First-principles data

1. zinc-blende CdSe: PBE mean atomic volume 29.8 Å³ per atom [experiment: CdSe (P63mc): volume 28.05 Å³/atom (diffraction)]